| crystal | space group | system | theory | remark | theoretical smallest direct gap [eV] | lab value |
|---|---|---|---|---|---|---|
| ordered Sn₀.₂₅Ge₀.₂₅Si₀.₅O₂ | Cmm2 | +1.2% uniaxial strain along [100] | rSCAN | - | 3.081 | - |
| Y₃Sc₂In₃N₈ | Pm | +3% uniaxial strain along [010], other dimensions held | HSEsol | - | 2.134 | - |
| ordered NaTa₀.₅Nb₀.₅O₃ | R3̄ | -1% uniaxial strain along [0001] | HSE06@PBE | - | 4.127 | - |
| SnWO₅ | Pm | -1% biaxial strain in the (001) plane | PBE0@PBE | - | 3.465 | - |
| rutile GeO2 | P42/mnm | +1.12% shear strain between [110] and [001] | r2SCAN | - | 2.299 | unstrained GeO2 (rutile, P42/mnm): optical gap 5.35 eV (direct-allowed transition) |
| ordered Mg₂Sn₀.₅Si₀.₅O₄ | F4̄3m | - | WC | - | 3.160 | - |
| BaAl2ZrO6 | R32 | - | PBE | - | 3.121 | - |
| cubic strontium titanate | - | +2% biaxial strain in the (001) plane | GW (G0W0@PBE) | - | 3.541 | unstrained SrTiO3 (cubic perovskite, Pm-3m): smallest direct gap 3.77 eV (single crystal, 300 K, spectroscopic ellipsometry) |
| Rb₃TaNb₂O₉ | Cm | - | HSE06@PBE | - | 4.488 | - |
| HfSnSi2O8 | I-4m2 | - | HSE06@PBE | - | 4.395 | - |
| YTaBr7Cl | P1 | -2.4% biaxial strain in the (100) plane | HSE06 | - | 2.506 | - |
| tin monosulfide | - | free-standing 2D crystal | PBEsol | - | 1.763 | - |
| sulfur | P3₁21 | - | RPBE+D3 | doubtful: it relaxed to a cell whose proportions differ from the given one's by over 8% | 2.353 | - |
| WO3 | Pm-3m | - | PBEsol | - | 1.612 | WO3 (P21/c): smallest direct gap 3.5 eV (direct optical gap, photoelectrochemical) |
| BaSrW2O8 | I-4 | - | PBEsol | - | 4.478 | - |
| ordered In₀.₅Ga₀.₅As | P3m1 | - | r²SCAN0 | - | 0.976 | In0.5Ga0.5As (alloy, F-43m): band gap 0.72 eV (polycrystal, 300 K, direct, n = 5e16 to 2.5e18 cm-3, photoconductivity) |
| gallium tantalate | P2/c | on the lattice of InTaO4 | HSE06@PBE | - | 4.869 | - |
| ordered Hf₀.₂₅Zr₀.₂₅Ti₀.₅O₂ | Cm | -1% uniaxial strain along [010] | PBEsol+U | - | 3.788 | - |
| ordered BiSbTe₁.₅Se₁.₅ | - | free-standing 2D crystal, -0.8% biaxial strain in its plane | PBE | - | 0.793 | - |
| CsH2SbO4 | P21 | - | r2SCAN | - | 3.342 | - |
| Zn2TeSe | P-6m2 | at 3 GPa | HSE06 | - | 0.568 | ZnSe0.5Te0.5 (alloy, F-43m) at ambient pressure: band gap 2.3 eV |
| CaHfO₂Se | Amm2 | at 10 GPa | GW (G0W0@PBE) | - | 3.988 | - |
| AgYS₂ | R3̄m | - | HSE06@PBE | - | 3.356 | - |
| ordered GaP₀.₅As₀.₅ | P3m1 | at 3 GPa | WC | - | 0.910 | GaP0.5As0.5 (alloy, F-43m): smallest direct gap 2.04 eV (polycrystal, 1e+17 carriers per cm³, 300 K, electroreflectance) |
| Bi₅GaSe₄Te₅ | P3m1 | - | PBEsol+D3(BJ) | doubtful: the gap is so narrow that the bands may be crossed or inverted | 0.481 | - |
| 4H-silicon carbide | P6₃mc | - | LDA | - | 3.308 | SiC (3C, F-43m): smallest direct gap 6.0 eV (298 K) |
| ordered W₀.₅Mo₀.₅O₃ | P2₁ | -1% biaxial strain in the (001) plane | PBE0@PBE | - | 3.588 | - |
| cadmium thiogallate | Fd3̄m | +2.4% uniaxial strain along [001] | HSE06@PBE | - | 2.482 | unstrained CdGa2S4 (thiogallate, I-4): smallest direct gap 3.25 eV (300 K, forbidden transition, optical) |
| aluminum tantalate | Cmc2₁ | +3% uniaxial strain along [001] | PBEsol0 | - | 5.853 | - |
| MgTiGeO₅ | Amm2 | +1.5% biaxial strain in the (100) plane | HSEsol | - | 4.350 | - |
| BaMg₂Bi₂ | P3̄m1 | on the lattice of BaMg2Sb2 | HSE06@PBE | - | 1.214 | - |
| YGe₂SbTe₅ | P3m1 | +2.4% uniaxial strain along [0001] | HSE06@PBE | - | 0.924 | - |